Calculated properties

We ran r2SCAN+rVV10 on ScIn2Se2 (R-3m) and found that its cell volume per atom is 26 Å³/atom.
When KNO2 (Imm2) is calculated with DFT-r2SCAN, the cell volume per atom is 19 Å³/atom. In the lab, KNO2 (Cm) shows a volume of 18.41 Å³/atom (diffraction).
When kononovite (NaMgSO4F) is calculated with DFT-r2SCAN, the cell volume per atom is 11 Å³/atom.
When Nb2BiNaO7 (P212121) is calculated with DFT-HSE06, the cell volume per atom is 15 Å³/atom.